Calculated properties

Q: What does r2SCAN+rVV10 with HSE06 band edges give for the R-3m KBiS2(10-11)/P-3m1 HfS2(0001) interface (remark: this method missed its lab check)?
A: The conduction band lineup (film measured from the substrate) is 0.88 eV.

Task: estimate the r2SCAN meta-GGA result for iridium-193 Mössbauer spectra of La4IrGe3 [No. 25].
Answer: Mössbauer quadrupole splitting of iridium -3.34 mm/s, principal component of the electric field gradient at the iridium site -19.0 ×10²¹ V/m² and ηQ(Ir) 0.95

Task: estimate the r2SCAN meta-GGA result for CuInO(PO4) [No. 62] (T = 600 K).
Answer: lattice thermal conductivity (κl) along [100] 1.9 W/m-K, lattice thermal conductivity along the b axis 3.0 W/m-K and κ_lat (c axis) 2.2 W/m-K

Q: What does r2SCAN+rVV10 give for Sr2Ni2Ge [No. 166]?
A: The N(EF) is 0.60 per eV per atom.

Q: What does r2SCAN+rVV10 give for gold-197 Mössbauer spectra of BaAuI6 [No. 2]?
A: The Mössbauer quadrupole splitting of gold is 1.12 mm/s, the principal component of the electric field gradient at the gold site is 10.2 ×10²¹ V/m² and the ηQ(Au) is 0.45.

Task: estimate the r2SCAN + SOC result for electron transport in Ba2MgSbAs [No. 36].
Answer: peak thermoelectric power factor per relaxation time at 600 K 17 ×10¹⁰ W/(m K² s)

Task: estimate the HSE06 hybrid DFT result for Cu3MgCo4O12 [No. 204].
Answer: theoretical band-gap energy 1.4 eV

Q: What does G₀W₀@r2SCAN, plus r2SCAN's shift by spin-orbit coupling give for chalcopyrite CuAlS2 (with r2SCAN cell and atomic positions)?
A: The theoretical band-gap energy is 3.3 eV.
Experiment gives CuAlS2 (I-42d) a band gap of 3.49 eV (300 K, optical).

Task: estimate the r2SCAN + SOC result for C14H20MnN2O14 [P-1].
Answer: anisotropy constant K 0.0010 MJ/m³ and magnetocrystalline energy 0.0030 meV per magnetic atom

Q: What does r2SCAN + SOC give for CsGdS4 [No. 125]?
A: The local orbital moment on Gd for spin quantisation along the c axis is 0.015 μB and the mL(Gd) with spins along the a direction is 0.018 μB.

Q: What does r2SCAN meta-GGA give for La6SnO12 [No. 2]?
A: The E_hull is 99 meV atom⁻¹, the cohesive energy Ec is 6.37 eV/atom, the DOS at EF is 0.20 per eV per atom, the bare electronic specific heat coefficient γ is 8.7 mJ/(mol K²) and the formation energy per atom including spin-orbit coupling is -3.160 eV/atom.

Task: estimate the r2SCAN meta-GGA result for CaPdAuGa2 [No. 119].
Answer: principal component of the electric field gradient at the gold site 7.97 ×10²¹ V/m², ηQ(Au) 0.00, absolute value of the nuclear quadrupole coupling constant of gold 105 MHz and highest nuclear quadrupole resonance frequency of gold 52.7 MHz

Task: estimate the r2SCAN + SOC result for NbNiGe2 [No. 129].
Answer: local orbital moment on Nb for spin quantisation along the c axis 0.005 μB and mL(Nb) with spins along the a direction 0.000 μB

Q: What does r2SCAN meta-GGA give for CsPt(SO4)2 [No. 2]?
A: The Cs-projected mean phonon frequency is 59 cm-1, the Pt-projected mean phonon frequency is 147 cm-1, the S-projected mean phonon frequency is 643 cm-1 and the O-projected mean phonon frequency is 510 cm-1.

Task: estimate the r2SCAN+rVV10 result for gold-197 Mössbauer spectra of Rb2Au2P2S6 [No. 12].
Answer: Mössbauer quadrupole splitting of gold -5.55 mm/s, principal component of the electric field gradient at the gold site -52.3 ×10²¹ V/m² and ηQ(Au) 0.06

Q: What does r2SCAN+rVV10 with HSE06 band edges give for the P4/nmm BiOF(001)/Cmc21 Gd3GaO6(110) interface (remark: 4f levels left out; this method missed its lab check)?
A: The conduction band lineup (film measured from the substrate) is -2.33 eV.